| Crystal | Symmetry | Case | Functional | Remark | Result | expt. |
|---|---|---|---|---|---|---|
| trigonal ordered Sn1.5Ge0.5C | #156 | (11-20) surface plane, 3.7 Å film | DFT-LDA | - | E_vac − E_VBM 4.94 eV | - |
| cubic SrSi2 (strontium disilicide) | #213 | (001) surface plane, 6.6 Å film | revPBE | doubtful: it includes the strain energy of another functional's geometry | γ_surf 0.72 J/m^2 | - |
| Hf3ZrSi4C8 | Cm | - | GGA-PBEsol | - | average volume per atom 12.6 Å^3/atom | - |
| C | Fd-3m | (111) surface, 4.1 Å film, hydrogen-capped | r²SCAN | - | EA 0.71 eV | - |
| In3Al2PAs4 | R3m | (11-20) surface, 4.2 Å film | GGA-PBEsol | - | EA 3.51 eV | - |
| cubic ordered Al0.25In0.75P | #215 | neutral In-on-Al antisite, 32-atom cell, from the pure elements | GGA-PBEsol | - | defect formation energy 0.71 eV | - |
| triclinic ordered Ga0.25Al0.75P | #1 | neutral P vacancy (site 2 of 4), 32-atom cell, from the pure elements | DFT-LDA | doubtful: it includes the strain energy of another functional's geometry | defect formation energy 4.21 eV | - |
| NbSiC2 | P3m1 | - | AM05 | - | DOS near E_F (about ±0.4 eV) 0.357 states/eV per atom | - |
| tetragonal BaFe2PAs | #107 | Cs incorporated on the Ba sublattice, 1 in 5 | vdW-DF-cx | doubtful: it includes the strain energy of another functional's geometry | energy of substitution 1.93 eV | - |
| monoclinic ordered Sc0.5In0.5N | #10 | - | SevenNet-l3i5 (machine-learned potential) | - | shear modulus (VRH average) 89.37 GPa; E_VRH 229.8 GPa; VRH Poisson's ratio 0.285 | - |
| orthorhombic PdNiSi2 | #31 | - | DFT-LDA | doubtful: it includes the strain energy of another functional's geometry | ΔH_f -0.56 eV atom⁻¹ | - |
| anatase titanium(IV) oxide | - | (110) surface plane, 9.3 Å film | GGA-PBEsol | - | mean NN distance 1.859 Å; vertical distance between the film's topmost and bottommost nuclei 8.277 Å; min. internuclear distance 1.781 Å | - |
| monoclinic TiSnSe4 | #11 | In incorporated on the Sn sublattice, 25% In | r2SCAN+rVV10 | - | DOS near E_F (about ±0.4 eV) 0.245 states/eV per atom | - |
| BePdF6 | R-3 | Pt substituting for Pd, 1 in 4 | PBE+U | - | calculated max. energy gap near E_F 1.056 eV; calculated energy separation between the highest filled and lowest empty states 1.056 eV | - |
| monoclinic YNbO4 (yttrium orthoniobate) | #4 | (100) surface plane, 10.2 Å film | GGA-PBEsol | - | E_vac − E_VBM 6.83 eV | - |
| AgAl | R-3m | (11-20) surface, 8.8 Å film | GGA-PBEsol | - | mean NN distance 2.719 Å; vertical distance between the film's topmost and bottommost nuclei 7.222 Å; min. internuclear distance 2.688 Å | - |
| trigonal lithium metaniobate | - | (11-20) surface plane, 5.1 Å film | GGA-PBEsol | - | calculated smallest direct gap 3.587 eV | bulk LiNbO3 (R3c): smallest direct gap 4.3 eV (single crystal, 298 K, direct transition) |
| high-temperature clinoenstatite (magnesium metasilicate) | #15 | - | r²SCAN | - | average volume per atom 10.7 Å^3/atom | MgSiO3 (Pbca): volume 10.40 Å³/atom (diffraction) |
| SrH4O3 | Pmc21 | sheet, 1 layer | HSE06@PBE | - | calculated smallest direct gap 6.075 eV | - |
| trigonal CdZnSeTe | #156 | (11-20) surface plane, 6.4 Å film | MACE-MPA-0 (machine-learned potential) | - | γ_surf 0.22 J/m^2 | - |
| InGaS2 | P-3m1 | - | r2SCAN+D3(BJ) | - | unit-cell parameter a 3.714 Å; c lattice constant 16.00 Å; density 4.322 g/cm3; mean NN distance 2.428 Å; average layer spacing d_avg 8.000 Å | - |
| θ-Al2Cu | - | (101) surface plane, 9.4 Å film | GGA-PBEsol | - | γ_surf 1.33 J/m^2 | - |
| CsRbAg4I6 | Amm2 | - | GGA-PBEsol | - | directional harmonic mean hole mass ⟨1/m_h*⟩⁻¹ 0.688 m_e; shear modulus (VRH average) 5.71 GPa; E_VRH 14.81 GPa; maximum phonon frequency at Γ (simulation cell) 155.8 cm^-1; energy relative to the composition-weighted average of CsAg2I3 and RbAg2I3 in their Cmcm forms 0.263 meV atom⁻¹; VRH Poisson's ratio 0.296 | - |
| hexagonal TiMo3S8 | #187 | neutral Mo-on-S antisite (site 2 of 4), 36-atom cell | GFN1-xTB (tight binding) | - | DOS near E_F (about ±0.4 eV) 0.431 states/eV per atom | - |